Computed values

DFT (PBEsol) gives Y3ZrTi2N6 (C2/m) a volume per atom of 12 Å³ per atom.
r2SCAN meta-GGA predicts that ordered Sn0.125Si0.375Ge0.5 (P3m1) (external pressure of 1.5 GPa) has a volume per atom of 23 Å³ per atom.
rev-vdW-DF2 gives Pt2CuGa (Cmmm) a volume per atom of 14 Å³ per atom.
DFT (PBEsol) gives Ag2GeS3 (Cc) ((010) biaxial strain, ε = +1%) a volume per atom of 22 Å³ per atom. Experimentally, unstrained Ag2GeS3 (Cmc21) has a volume of 22.06 Å³/atom (diffraction).